- Fe3Al (No. 225): OFR2 energy of formation -0.2 eV per atom [experiment: formation enthalpy = -78 kJ/mol (assessed experimental data)]